{"compound": "BaCaTe4", "space_group": "P4/nbm", "method": "DFT-r2SCAN", "bulk modulus [GPa]": 35}
{"compound": "Sr4OF6", "space_group": "P42/nmc", "method": "DD-RSH-CAM with spin-orbit coupling", "theoretical band gap [eV]": 8.3}
{"compound": "YAgBi2", "space_group": "P4/nmm", "method": "DFT-PBEsol", "resistivity at 300 K of a square wire 8 nm wide [μΩ cm]": 41.6}
{"compound": "TaZn2Ga", "space_group": "P4/mmm", "method": "r²SCAN, for the best-conducting or the mean polarisation", "remark": "above a zero of ε1 at 1.22 eV that is too damped to count", "energy of the lowest plasmon for the best-conducting or the mean polarisation [eV]": 16.41}
{"compound": "Sc10Ga3Sb3", "space_group": "P-62m", "method": "Meep, on r²SCAN", "wire-grid extinction ratio at 365 nm [dB]": 21.7, "wire-grid transmittance at 365 nm [%]": 66}
{"compound": "Ti2TaC2", "space_group": "C2/c", "method": "Ziman's formula (on r²SCAN's electron-phonon coupling, with PBEsol's spin-orbit correction)", "rise of the phonon-limited resistivity with temperature at 300 K in r2SCAN, with any correction for spin-orbit coupling [% per K]": 0.463}
{"compound": "Sc2Ti2N3", "space_group": "C2/m", "method": "PBEsol with the coupling to phonons", "Sommerfeld coefficient γ [mJ/(mol K²)]": 9.21}
{"compound": "quartz-type boron arsenate", "space_group": "P3121", "method": "HSE06, with r²SCAN's spin-orbit correction", "theoretical band gap in the photodiode [eV]": 6.57}
{"compound": "GaAl3N4", "space_group": "Pmn21", "method": "DFT-HSE06", "theoretical band gap [eV]": 5.0, "expt.": "Al0.75Ga0.25N (alloy, wurtzite, P63mc): band gap 5.25 eV (film, 300 K, deep-UV photoluminescence)"}
{"compound": "AgCu2AsTe4", "space_group": "I-42m", "method": "Boltzmann equation in r²SCAN", "share of the lattice thermal conductivity that is tunnelling between modes at 300 K by the Boltzmann equation in r2SCAN [%]": 3.85, "mean width of the phonons, as a share of their frequency, in r2SCAN at 300 K [%]": 2.4}
{"compound": "Cu2InAlSe2S2", "space_group": "P1", "method": "DFT-HSE06", "volume [Å³ per atom]": 22}
{"compound": "Ba2TiOF6", "space_group": "Cc", "method": "r²SCAN+U+rVV10", "net magnetic moment [μB per atom]": 0.0}
{"compound": "Sc2TeSe2", "space_group": "Immm", "method": "AMSET without the carriers' screening of phonons (r²SCAN's bands fitted to HSE06's, with spin-orbit coupling)", "mobility of holes at 600 K by AMSET [cm²/(V s)]": 45, "peak power factor with holes at 600 K by AMSET [μW/(cm K²)]": 5.7, "Seebeck coefficient with 10¹⁹ holes per cm³ at 600 K by AMSET [μV/K]": 238, "peak figure of merit with holes at 600 K for an assumed lattice": 0.22, "mobility of holes at 600 K by AMSET along the second-best axis [cm²/(V s)]": 31, "rate at which polar phonons scatter holes in the pure crystal at 600 K [per ps]": 115.1}
{"compound": "Sr2Sc2O5(0 0 1) surface", "space_group": "Cmce", "method": "DFT-r2SCAN", "remark": "perhaps lowered by a distortion", "surface energy [J/m²]": 1.5}
{"compound": "BaCu2Se2", "space_group": "I4/mmm", "method": "DFT-r2SCAN", "formation energy [eV per atom]": -1.0}
{"compound": "Zn4Se3S", "space_group": "I-42m", "system": "temperature: 600, bands: hse06, carriers: holes, doping: 19", "method": "perturbation theory (r²SCAN)", "electronic permittivity, as AMSET was given it": 6.1}